Simulation summary

## trigonal S2Se3TeZn6 in P3m1
Stillinger-Weber (force field) results
C44: 28.34 GPa
Hill-averaged Poisson ratio: 0.328
speed of sound (longitudinal, polycrystalline): 5.175 km/s
transverse acoustic velocity v_T in polycrystalline form: 2.618 km/s
Debye temperature derived from elastic moduli: 307.6 K

## Li2TaNbO6 in R-3, +2.4% biaxial strain in the (0001) plane
GGA-PBE results
length of lattice vector a: 5.335 angstrom
length of lattice vector c: 13.63 angstrom
crystallographic density D_x: 5.690 g/cm^3
mean nearest-neighbour (NN) spacing: 2.020 angstrom
minimum first-shell distance around O: 2.004 angstrom
maximum distance from O to its first-shell neighbors: 2.086 angstrom

## monoclinic AlB2N3 in C2/m, at 1.5 gigapascals
r2SCAN+rVV10 results
maximum distance from N to its first-shell neighbors: 1.507 angstrom
ΔV/V: -3.668 %

## trigonal Bi4GeTe7 in P-3m1
MS2 results
calculated energy gap: 0.47 eV
expt.: band gap 0.21 eV (powder, temperature dependence of resistivity in the intrinsic region)